crystal, space group, case, functional, remark, result, experiment
monoclinic ordered Hg0.5Cd0.5O, #12, -, DD-RSH-CAM with spin-orbit coupling, -, calculated E_g^dir − E_g (DD-RSH-CAM) 0.04 eV, -
orthorhombic BaAg2Te2, #62, (012)-oriented surface, r2SCAN+rVV10, -, surface energy σ 0.6 J m-2, -
gamma-iron(III) oxyhydroxide, #36, (041)-oriented surface, r2SCAN+U+rVV10, may be polar, surface energy σ 0.9 J m-2, "FeO(OH) (lepidocrocite (γ), Cmcm): mean surface energy 0.62 J/m² (surface enthalpy, unhydrated surface)"
chalcopyrite zinc silicon nitride, -, -, HSE, -, magnetic moment 0.0 μB/atom, -
hexagonal Hf4CdGaC2, #187, -, GGA-PBEsol, -, formation enthalpy -0.7 eV atom⁻¹, -
orthorhombic RbCeCuSe3, #63, (011)-oriented surface, r2SCAN+rVV10, -, surface energy σ 0.6 J m-2, -
Tm3Lu5O12, R-3, -, HSE, -, crystal density 9.32 g/cm³; ΔE vs. competing phases 0 meV atom⁻¹, -
rhombohedral La3Mg2N4, #166, -, r2SCAN+rVV10, -, "minimum principal-axis plasma energy ħω_p,min 0.12 eV; ratio of the two largest principal plasma energies (smaller/larger) 1; fraction of incident solar radiation absorbed by a flat surface 62 %; visible light transmittance of a film 200 nm thick 36 %; quasi-static Q_LSPR (−ε_1/ε_2) at 555 nm 0.00; 555 nm reflectivity 15 %", -
tetragonal ordered PtSe0.5S0.5, #115, (110)-oriented surface, r²SCAN, -, surface energy σ 1.0 J m-2, -
inverse trirutile Cr2TeO6, -, -, r2SCAN+U, -, average volume per atom 10 Å³/atom, volume 10.35 Å³/atom (diffraction)
trigonal In2Sn, #164, -, "r2SCAN+rVV10, from the Fermi surface", -, average plasma frequency 10.10 eV, -
rhombohedral Ti4RuOs3, #166, -, "the Boltzmann equation for a metal (r2SCAN, scaled by Ziman's formula, with PBEsol's spin-orbit correction)", -, "r2SCAN Ziman electron-phonon resistivity at 77 K, SOC-corrected where applicable 0.59 μΩ cm", -
tetragonal YPaO4, #123, temperature: 300, r²SCAN, -, lattice thermal conductivity along [001] at 300 K obtained by solving the BTE with r2SCAN force constants 10.13 W/m·K, -
rhombohedral CaHf5TiTaCo7Sb7As, #160, -, r²SCAN, -, crystal density 9.64 g/cm³; ΔE vs. competing phases 15 meV atom⁻¹; cohesive energy of the solid 5.05 eV atom⁻¹, -
TiC4, R-3m, -, linear response in r2SCAN, -, dimensionless e-ph coupling constant 0.39, -
rhombohedral AuInO2, #166, (01-12)-oriented surface, r2SCAN+rVV10, -, surface energy σ 1.0 J m-2, -
tetragonal Ba2OsIr3B4, #115, -, r²SCAN, -, magnetic moment 0.0 μB/atom, -
monoclinic TlTaO3, #14, -, r²SCAN, -, magnetic moment 0.0 μB/atom, -
Zr2Se5S, Pm, -, r²SCAN, -, electronic dielectric permittivity ε_el (r2SCAN meta-GGA) 9.10, -
tetragonal ordered CdSe0.25S0.75, #115, -, r2SCAN+rVV10, -, calculated band-gap energy 1.3 eV, -
tetragonal Sr5Cu2O8, #139, (101)-oriented surface, r2SCAN+U, -, ionization potential 4.8 eV, -
BaPb14Ti16SnO48, Pmm2, -, HSE, -, calculated band-gap energy 2.6 eV, -
cubic Tb4As3, #220, -, r2SCAN+rVV10, -, average volume per atom 23 Å³/atom, -
monoclinic DyS2 (dysprosium disulfide), #14, -, r2SCAN+rVV10, -, formation enthalpy -2.1 eV atom⁻¹, -